Simulation summary

Crystal & Symmetry & Case & Functional & Remark & Result & expt. \\
\hline
alpha-Pt$_2$Si & - & - & DFT-PBE & - & compression modulus 205 GPa & - \\
AsNaSr & P$\bar{6}$2m & - & DFT-PBEsol & - & length of lattice vector a 7.774 angstrom; unit-cell edge length c 4.556 angstrom & a = 7.829, c = 4.585 Å (diffraction) \\
Li$_2$O$_4$W & Fd$\bar{3}$m & - & WC & - & theoretical widest gap in the density of states around E$_F$ 4.699 eV; theoretical energy gap between occupied and unoccupied states 4.699 eV & Li2O4W (R-3): optical gap 3.5 eV (indirect-transition Tauc fit, Kubelka-Munk Tauc plot) \\
lonsdaleite Ge & - & neutral H interstitial (H$_{\mathrm{i}}$), 36-atom simulation cell, with respect to the elemental phases & DFT-PBE & doubtful: it includes the strain energy of another functional's geometry & defect formation enthalpy ΔH$_f$ 1.55 eV & - \\
Al$_8$Cu$_2$IrPt & P422 & - & DFT-PBE & - & mean atomic volume 15.5 A^3/atom & - \\
monoclinic Cd2Zn2SSeTe2 & Pm & - & DFT-PBEsol & - & mean atomic volume 27.1 A^3/atom & - \\
Ge$_2$S$_3$Se & - & nanosheet & DFT-PBE & doubtful & VBM depth below vacuum 6.12 eV & - \\
CoFe$_2$ & - & film with its surfaces parallel to the (001) planes, film thickness ~12 Å, {110}-oriented with respect to the parent cubic axes, Mo in place of the outermost Fe & DFT-PBE & - & electron work function 5.39 eV & - \\
WMoS2Se2 & P-6m2 & Nb substituting for W, 1 in 4 & PET-OMat-S+D3(BJ) (machine-learned potential) & - & substitutional energy -0.80 eV & - \\
Al$_2$SeTe & P$\bar{6}$m2 & - & PBE+D3(BJ) & - & electron effective mass m* 0.45 mₑ & - \\
Pb$_2$SSe(11$\bar{2}$0) & R$\bar{3}$m & 4.3-Å-thick slab & LAK & - & theoretical band-gap energy 1.97 eV & bulk PbS0.5Se0.5 (alloy, Fm-3m): band gap 0.33 eV (300 K) \\
MoSeTe & P-6m2 & V substituting for Mo (next to 6 Se), 1 in 8 & optB88-vdW & doubtful: it includes the strain energy of another functional's geometry & substitutional energy -0.14 eV & - \\
MoO$_6$W & P2$_1$/m & - & rev-vdW-DF2 & - & ΔH$_f$ -2.15 eV atom⁻¹ & - \\
TaNbAsP & Imm2 & - & PET-MAD-S 1.6 (machine-learned potential) & - & ΔH$_f$ -0.89 eV atom⁻¹ & - \\
CoSi$_2$ & - & film with its surfaces parallel to the (111) planes, ~12 Å thick, outermost Si replaced by V & DFT (LDA) & - & magnetic moment 0.00 μB per atom & - \\
diamond cubic Si & - & neutral Cu interstitial (Cu$_{\mathrm{i}}$), 54-atom simulation cell, with respect to the elemental phases & DFT-PBEsol & - & defect formation enthalpy ΔH$_f$ 1.23 eV & - \\
hcp Ni(0001) & - & 15.9-Å-thick slab & DFT (LDA) & - & electron work function 5.52 eV & Ni (Fm-3m): work function 5 eV (approximate value, photoelectric) \\
TiNiSi2 & Pmn21 & (100) surface, 5.7 Å film & DFT-PBEsol & doubtful: it includes the strain energy of another functional's geometry & surface formation energy 1.74 J m-2 & - \\
zinc-blende GaP & F-43m & (110) surface, 9.6 Å film & PET-OMAD-S (machine-learned potential) & - & surface formation energy 0.88 J m-2 & surface energy 0.94 J/m² ((110) face, fracture energy, fracture experiments) \\
AlAs$_3$Ga$_2$ & Imm2 & - & DFT-r2SCAN & - & length of lattice vector a 4.012 angstrom; b lattice parameter 12.03 angstrom; unit-cell edge length c 5.668 angstrom; ρ 4.749 g/cm³; average nearest-neighbor distance 2.454 angstrom; shortest interatomic distance 2.452 angstrom & - \\
Ga$_2$SeTe & P3m1 & - & PBE+D3(BJ) & - & length of lattice vector a 3.940 angstrom; unit-cell edge length c 16.16 angstrom & - \\
N$_3$Sc$_2$Y(110) & I4/mmm & 4.6-Å-thick slab & DFT-PBE & - & VBM depth below vacuum 2.66 eV & - \\
BCo$_2$PW$_2$ & Pmn2$_1$ & - & DFT-PBEsol & - & theoretical band-gap energy 0.00 eV & - \\
HfTi3O8 & Cmmm & V substituting for Ti (site 1 of 2), 1 in 6 & DFT-PBE & - & substitutional energy 2.45 eV & - \\
CuF$_8$Na$_4$Pd & P$\bar{1}$ & - & DFT-PBEsol & doubtful: the cell and its end members may not have kept one structure & energy relative to the composition-weighted average of Na$_2$CuF$_4$ and Na$_2$PdF$_4$ in their P21/c forms 18.68 meV per atom & - \\
GeSi$_4$W$_3$Zr & Cm & - & DFT-r2SCAN & - & N(E) within ~0.4 eV of E$_F$ 0.177 states/eV per atom; energy relative to the composition-weighted average of W$_3$Ge$_2$Si$_4$ and W$_3$Zr$_2$Si$_4$ in their C2/m forms 6.978 meV per atom & - \\
ZrSnC2 & P3m1 & neutral C vacancy (site 4 of 8), 48-atom cell & DFT-PBE & doubtful: the moment doesn't fit the electron count, so bands are partly filled on this k-mesh & net spin magnetisation per cell 0.886 μ_B; highest spin magnetic moment among all atomic sites 0.050 μ_B & - \\
Ni$_3$Pd(110) & Pmmm & 6.2-Å-thick slab & DFT-PBEsol & - & average nearest-neighbor distance 2.440 angstrom; film thickness (nucleus to nucleus) 4.321 angstrom; shortest interatomic distance 2.396 angstrom & - \\
Pb$_5$S$_3$SeTe & R3m & - & HSEsol & - & theoretical minimum vertical band gap 0.665 eV & - \\
karrooite (MgO$_5$Ti$_2$) & - & (001) surface, 15.2-Å-thick slab & SevenNet-l3i5 (machine-learned potential) & - & surface formation energy 1.05 J m-2 & - \\
CdHg$_4$S$_5$ & Imm2 & As replacing S (As$_{\mathrm{S}}$) (next to 2 Cd and 2 Hg), with 20% arsenic & DFT-r2SCAN & - & length of lattice vector a 4.100 angstrom; b lattice parameter 21.11 angstrom; unit-cell edge length c 6.096 angstrom; avg. dopant–NN distance (4 neighbors) 2.599 angstrom; atomic volume change ΔΩ/Ω$_0$ 1.384 % & - \\
BN & P$\bar{6}$m2 & nanosheet, 4L & DFT-r2SCAN & - & theoretical band-gap energy 4.90 eV & BN (P-6m2): optical gap 6.15 eV (nanostructure, 1 layer, 4 K, deep-UV reflectance contrast) \\